Computed values

[SevenNet-0 (machine-learned potential)] trigonal MgAg in P3m1, #156: volume = 19.4 Å³/atom; vs experiment: MgAg (Pm-3m): volume = 17.64 Å³/atom (diffraction)